[MEAM (force field)] L12 PdCu3 [Pm-3m, No. 221], (001)-plane biaxial strain: +2%: mean atomic volume = 12.2 Å3/atom [experiment: unstrained PdCu3 (Pm-3m): volume = 12.56 Å³/atom (diffraction)]
[PET-OMat-S (machine-learned potential)] wurtzite CdS [P63mc, No. 186], (0001)-plane biaxial strain: -1.6%: mean atomic volume = 25.7 Å3/atom [experiment: unstrained CdS (P63mc): volume = 25.12 Å³/atom (diffraction)]
[PBE] orthorhombic LaMnCo [Imma, No. 74]: mean atomic volume = 17.3 Å3/atom
[PET-OMat-S (machine-learned potential)] rhombohedral GaBP2 [R3m, No. 160]: mean atomic volume = 16.1 Å3/atom